Calculated properties

Formula & Space group & Case & Method & Remark & Result & expt. \\
\hline
SrMnBi2 & #119 & under an applied pressure of 1.5 GPa & PBEsol+DMFT & - & largest lasting moment of a d shell in the paramagnet 4.631 μB; largest instantaneous moment of a d shell 4.675 μB & - \\
Pd2Sn & #194 & - & AM05 & - & computed band gap 0.00 eV & Pd2Sn (C37, Pnma): band gap 0 eV (a metal, no gap) \\
Sr2Cu3O5 & #65 & [100] axis strained uniaxially by +0.8% & hybrid DFT (HSE06) & - & density of states within about 0.2 eV of the Fermi level 0.254 states/eV per atom; energy relative to the unstrained cell 0.455 meV/atom; uniaxial stress, positive in tension 1.298 GPa & - \\
ordered W0.5Mo0.5S1.5Se0.5 & - & isolated sheet, uniaxially strained in-plane by +2%, normal to a shortest lattice vector & HISS & doubtful & ionization potential 6.51 eV & - \\
Y6Ga3O2 & #139 & - & SevenNet-l3i5 (machine-learned potential) & - & shear modulus (Hill average) 24.89 GPa; Young's modulus (Hill average) 67.23 GPa; elastic constant C11 146.5 GPa; elastic constant C12 79.16 GPa; elastic constant C13 44.68 GPa; elastic constant C33 85.78 GPa & - \\
carbon dioxide & #136 & under an applied pressure of 8 GPa & HSE06+D3 & - & mean electron effective mass 0.77 electron masses & - \\
WAu2 & #191 & - & DFT (r2SCAN) & - & formation energy 0.57 eV per atom & - \\
Ta2TiCo9 & #160 & - & DFT (LDA) & - & formation energy -0.35 eV per atom & - \\
NbZn2In & #123 & fixed NbZn2Al cell & DFT (PBEsol) & - & density of states within about 0.2 eV of the Fermi level 0.214 states/eV per atom; mean Fermi velocity 7.410 10⁵ m/s; shear modulus (Hill average) 103.5 GPa; Young's modulus (Hill average) 264.6 GPa; elastic constant C11 321.7 GPa; elastic constant C12 177.9 GPa & - \\
BaMnOsO6 & P312 & -4.5% biaxial strain in the (0001) plane & DFT (r2SCAN) & - & lattice constant a 4.877 Å; lattice constant c 6.018 Å; density 6.410 g/cm³; mean distance to the nearest neighbour 1.959 Å; shortest distance from Os to its first shell of neighbours 1.911 Å; longest distance from Os to its first shell of neighbours 1.911 Å & - \\
CoPdNi3 & Imm2 & - & r2SCAN-L & - & density of states within about 0.2 eV of the Fermi level 1.247 states/eV per atom; spin polarisation near the Fermi level -76.31 %; largest spin moment on one atom 1.855 μB & - \\
MoPF6 & #148 & - & MGGAC & - & net magnetic moment 0.38 μB per atom & - \\
NiAs-type SnAu & - & - & DFT (PBEsol) & - & formation energy -0.21 eV per atom & formation enthalpy -30.45 kJ/mol (Δ, 273 K) \\
SrN6 & P21/m & on the lattice of BaN6 & DFT (PBEsol) & - & elastic Debye temperature 263.3 K & - \\
uranium(V,VI) oxide & #189 & - & hybrid DFT (HSE06) & doubtful & computed band gap 0.00 eV & U3O8 (Amm2): band gap 1.89 eV (film, UV-vis spectroscopy) \\
alpha-quartz silicon dioxide & #154 & [0001]–[11-20] shear strain: +3% & DFT (r2SCAN) & - & mean electron effective mass 0.50 electron masses & SiO2 (amorphous): electron mass 0.5 m_e (film, tunnelling effective mass, thermally grown thin oxide, Fowler-Nordheim tunnelling) \\